Computed values

When Cd5ZnO6 [P-3m1] (+4.5% biaxial strain in the (0001) plane) is calculated with HSE03 (remark: doubtful: the step to a band edge, which was taken from another method's bands, may not hold here), the calculated E_gap is 0.64 eV. Experimentally, Cd5ZnO6 (alloy, Fm-3m) has a band gap of 1.09 eV (film, ARPES).